DFT results

| Formula | Symmetry | System | Theory | Remark | Result | observed |
|---|---|---|---|---|---|---|
| Mn1 Se1 | Cmc2₁, no. 36 | - | WC | doubtful | hole effective mass (harmonic mean over directions) 0.982 m₀ | - |
| Ba5 Br8 Cl2 | P4/n, no. 85 | - | DFT (PBEsol) | - | m_e* 0.68 m₀ | - |
| Si4 Ti1 V1 | F222, no. 22 | (100) plane strained biaxially by +2% | r2SCAN meta-GGA | - | density of electronic states g(E) within roughly 0.2 eV on either side of the Fermi level 0.351 states/eV per atom; energy relative to the unstrained structure 12.96 meV/atom; mean in-plane normal stress in the tension-positive convention 7.473 GPa | - |
| N1 Ti1 | P6₃/mmc, no. 194 | - | DFT-LDA | - | density 5.645 g/cc; mean nearest-neighbor separation 2.090 Å; lattice parameter a 2.890 Å; cell parameter along the c axis 5.031 Å; avg. NN distance at the Ti site (6 neighbors) 2.090 Å | N1 Ti1 (cubic, Fm-3m): density 5.4 g/cm³ (293 K) |
| C3 Hf3 N4 Nb4 | Cm, no. 8 | - | r2SCAN meta-GGA | - | volume 11.4 Å3/atom | - |
| I2 O6 Zn1 | P2₁, no. 4 | (001) plane strained biaxially by +1.5% | PBEsol+D3(BJ) | - | calculated minimum direct energy gap 3.334 eV | - |
| Pb1 Sn1 Te2 | R3̄m, no. 166 | - | optB86b-vdW | - | calculated minimum direct energy gap 0.304 eV | - |
| La1 Lu1 O2 S1 | P3m1, no. 156 | (0001) plane strained biaxially by -1.5% | SevenNet-l3i5 (machine-learned potential) | - | volume 21.2 Å3/atom | - |
| Mo1 S4 Zr1 | P3m1, no. 156 | - | rev-vdW-DF2 | - | density of electronic states g(E) within roughly 0.4 eV on either side of the Fermi level 0.376 states/eV per atom | - |
| Br2 Co1 S2 V1 | - | sheet | RPBE | - | net spin moment 0.35 μB per atom | - |
| Nb3 O8 V1 | Cmmm, no. 65 | uniaxially strained by -2% along [010] | DFT (PBEsol) | not the ground state | volume 11.1 Å3/atom | - |
| Hf1 O6 Sn1 Sr2 | P4/m, no. 83 | uniaxially strained by -0.8% along [100] | SevenNet-0 (machine-learned potential) | - | volume 13.8 Å3/atom | - |
| S1 Se1 W1 | P3̄m1, no. 164 | uniaxially strained by +2.4% along [11̄00] | PBE+D3(BJ) | - | mean transverse strain ε_trans -0.388 % | - |
| Ag1 In1 Sn1 | Cm, no. 8 | (010) plane strained biaxially by +2% | PET-MAD-S 1.6 (machine-learned potential) | doubtful | energy relative to the unstrained structure 3.157 meV/atom; mean in-plane normal stress in the tension-positive convention 0.990 GPa | - |
| σ-Ni₂P₂O₇ | P2₁/c, no. 14 | (001) plane strained biaxially by +1% | HSEsol | not the ground state | net spin moment 0.36 μB per atom | - |
| Hf1 S3 | P2₁/m, no. 11 | uniaxially strained by -1% along [001] | HSE06@PBE | - | calculated minimum direct energy gap 2.035 eV | Hf1 S3 (monoclinic ZrSe3-type, P21/m): smallest direct gap 2.3 eV (nanostructure, UV-vis-NIR absorption) |
| In1 N2 Y1 | I4₁/amd, no. 141 | - | DFT (PBE) | - | m_e* 0.17 m₀ | - |
| Co2 Hg1 Ti1 | Fm3̄m, no. 225 | fixed TiCo₂Sn cell | DFT (PBEsol) | - | mean carrier speed at the Fermi energy 2.703 10⁵ m/s; largest atomic spin magnetic moment 0.000 μ_B | - |
| Ge2 Pt3 Zn3 | Pm, no. 6 | - | r2SCAN meta-GGA | doubtful: it relaxed to a cell whose proportions differ from the given one's by over 8% | enthalpy of formation -0.35 eV/atom | - |
| Ga7 In1 Te8 | P3m1, no. 156 | - | PBE+D3(BJ) | - | density 5.536 g/cc; mean nearest-neighbor separation 2.596 Å; lattice parameter a 4.108 Å; cell parameter along the c axis 33.33 Å; avg. NN distance at the Te site (3 neighbors) 2.703 Å | - |
| Eu1 Ge2 P3 Sn1 | Pmc2₁, no. 26 | - | PBE+U | - | volume 23.8 Å3/atom | - |
| Se1 Te2 Zn3 | Cmc2₁, no. 36 | - | PBE+D3 | - | volume 27.2 Å3/atom | - |
| LiAlPBr | P63mc | - | PET-MAD-S 1.6 (machine-learned potential) | without LO-TO splitting | highest Γ-point phonon frequency 585 cm^-1 | - |
| Bi1 K1 O6 Zr2 | Pmm2, no. 25 | at 10 GPa | DFT (PBE) | - | calculated minimum direct energy gap 3.677 eV | - |
| Mo1 S8 W3 | P6̄m2, no. 187 | at 6 GPa | GFN1-xTB (tight binding) | - | m_e* 1.18 m₀ | - |
| Hf2 O1 S3 | P2₁, no. 4 | (100) plane strained biaxially by -0.8% | HSE06@PBE | - | calculated band gap 2.25 eV | - |
| Al1 As2 Ga5 P4 | P3m1, no. 156 | uniaxially strained by +1.6% along [112̄0] | HSE06@PBE | - | calculated minimum direct energy gap 1.420 eV | - |
| Hf1 Nb1 O4 | C2/m, no. 12 | - | PBE0 | - | calculated minimum direct energy gap 2.069 eV | - |
| Al3 As4 In1 | P4̄3m, no. 215 | - | DFT (PBE) | doubtful | one-third of the trace of the high-frequency dielectric tensor 10.81; direction-averaged n(0) 3.288 | - |
| Ge2 Si1 | Imma, no. 74 | sheared by +2.25% between the [001] and [100] axes | DFT (PBEsol) | - | calculated minimum direct energy gap 0.269 eV | - |
| Al1 Ga1 In2 S6 | P6̄m2, no. 187 | at 0.5 GPa | LAK | doubtful | hole effective mass (harmonic mean over directions) 1.141 m₀ | - |
| ZrSiO4 | Imm2 | on the lattice of GeSiO4 | HSE06@PBE | - | calculated minimum direct energy gap 6.084 eV | - |